{"formula": "WSn2S4Se2", "sg": "C2/m", "xc": "vdW-DF3-opt2", "near-Fermi-level density of states (DOS, window half-width ≈ 0.2 eV) [states/eV per atom]": 0.487}
{"formula": "MgMoZr2", "sg": "P4/mmm", "case": "+1.5% uniaxial strain along [001]", "xc": "GGA-PBEsol", "near-Fermi-level density of states (DOS, window half-width ≈ 0.2 eV) [states/eV per atom]": 0.974, "average band velocity magnitude at EF [10⁵ m/s]": 3.146, "E_strained − E_unstrained [meV/atom]": 0.733, "uniaxial stress σ (positive in tension) [GPa]": 0.705}
{"formula": "In2Mg3Pt2", "sg": "R-3m", "xc": "rSCAN", "near-Fermi-level density of states (DOS, window half-width ≈ 0.2 eV) [states/eV per atom]": 0.278}
{"formula": "FeO6Pb2Ta", "sg": "P4/mmm", "case": "-1.2% biaxial strain in the (110) plane", "xc": "r²SCAN", "remark": "not the ground state", "near-Fermi-level density of states (DOS, window half-width ≈ 0.2 eV) [states/eV per atom]": 0.102, "spin polarization around the Fermi energy [%]": -59.58, "maximum local spin moment [μ_B]": 4.075, "E_strained − E_unstrained [meV/atom]": 3.919, "mean in-plane stress σ∥ (positive = tensile) [GPa]": -3.859, "expt.": "unstrained FeO6Pb2Ta (alloy, R3m): ordered moment = 3.08 μB (for Fe, 10 K, neutron powder diffraction)"}